crystal; space group; system; method; remark; result; expt.
Pt6SnPb5; R32; -0.75% biaxial strain in the (0001) plane; DFT (PBEsol); -; lowest zone-centre optic mode frequency (negative when imaginary) 53.04 cm⁻¹; -
Sr₂Ra₄Se₅S; C2/m, No. 12; -; optB88-vdW; doubtful: it includes the strain energy of another functional's geometry; ΔH_mix relative to Ra₂SrS₃ (Immm) and Ra₂SrSe₃ (Immm) 3.946 meV/atom; -
Zn₄HgCdS₆; P3m1, No. 156; -; DFT (PBEsol); without LO-TO splitting; ω_max(Γ) 335 cm⁻¹; -
GaSc₂N₃; C2/c, No. 15; -; DFT (PBEsol); -; lowest zone-centre optic mode frequency (negative when imaginary) 98.40 cm⁻¹; -
aluminum monoxycarbide; P4̄m2, No. 115; +1.5% (001) biaxial strain; DFT (PBEsol); -; mean atomic volume 11.2 Å³/atom; -
NiPSe; Pmn2₁, No. 31; -; HISS; -; mean atomic volume 15.5 Å³/atom; -
GaAl₄As₂Bi₃; I4̄m2, No. 119; -; DFT (r2SCAN); -; electron band mass 0.03 m0; -
silicon phosphide; R3m, No. 160; -; r2SCAN+rVV10; -; "theoretical density 2.385 g/cm³; mean nearest-neighbor separation 2.262 Å; a-axis lattice constant 3.515 Å; lattice parameter c 23.06 Å; mean distance d_avg of the 4 nearest atoms from the Si site 2.287 Å"; SiP (Cmc21): density = 2.4 g/cm³ (powder)
gallium(III) nitride; -; -2.4% axial strain in the [11̄00] direction; SOGGA11; -; "E_strained − E_unstrained 5.417 meV/atom; σ_uniaxial (tensile > 0) -6.194 GPa"; -
CuLa₂Ba; P4mm, No. 99; with the lattice vectors of BaLa₂Ag; r2SCAN+SOC; -; "density of states within about 0.2 eV of the Fermi energy 1.351 states/eV per atom; average Fermi velocity 2.631 10⁵ m/s"; -
B1 scandium mononitride; -; +1.5% axial strain in the [111] direction; PET-MAD-S 1.6 (machine-learned potential); -; lowest zone-centre optic mode frequency (negative when imaginary) 353.2 cm⁻¹; -
Ga₂Se₂S; Cm, No. 8; -; MACE-MPA-0+D3(BJ) (machine-learned potential); without LO-TO splitting; ω_max(Γ) 335 cm⁻¹; -
Fr2CuAgTiS4; C222; -; DFT (r2SCAN); -; mean atomic volume 27.5 Å³/atom; -
Zn₃Cd₂SSe₄; Cm, No. 8; -; DFT (PBEsol); doubtful; static dielectric constant 10.6; -
Zn₃MgO₄; R3̄m, No. 166; external pressure of 4 GPa; hybrid DFT (HSE06); -; computed band gap 3.49 eV; Mg0.25Zn0.75O (alloy, wurtzite, P63mc): band gap = 3.8 eV (film, 300 K, optical absorption)
CuMoTiHf; P4mm, No. 99; -; DFT (PBEsol); -; "lowest zone-centre optic mode frequency (negative when imaginary) 109.7 cm⁻¹; phonon contribution to the basal-plane electrical resistivity at room temperature 27.03 μΩ-cm; c-axis ρe-ph at room temperature 28.46 μΩ-cm; electron-phonon coupling strength λ 0.562; 300 K electron mean free path 3.757 nm"; -
AuMgRbSe₂; P2/c, No. 13; -; SevenNet-l3i5 (machine-learned potential); -; compression modulus 17 GPa; -
Mg₄BaGe₂Si; P4/mmm, No. 123; -; DFT (PBEsol); -; "density of states within about 0.2 eV of the Fermi energy 0.202 states/eV per atom; GH 40.45 GPa; E_VRH 96.18 GPa; elastic stiffness coefficient c11 104.6 GPa; elastic stiffness coefficient c12 23.98 GPa; elastic stiffness coefficient c13 28.24 GPa"; -
MgCd3Zn2Se6; P1; -; DFT (PBEsol); -; electron band mass 0.09 m0; -
Zn₂SrP₂; P3̄m1, No. 164; -; rev-vdW-DF2; -; electron band mass 0.15 m0; -
scrutinyite-type stannic oxide; -; -; BLYP; doubtful; static dielectric constant 13.6; SnO2 (P42/mnm): static permittivity = 9 (ceramic)
Ni₂Ti; Fd3̄m, No. 227; +0.8% axial strain in the [001] direction; hybrid DFT (HSE06); -; lowest zone-centre optic mode frequency (negative when imaginary) -78.83 cm⁻¹; -
WMoS4; P-6m2; -1% uniaxial strain along [11-20]; r2SCAN+rVV10; -; mean atomic volume 18.0 Å³/atom; -
ZnSiPSb; Cc, No. 9; +1.5% (001) biaxial strain; PBEsol+D3(BJ); -; computed Eg^dir 0.608 eV; -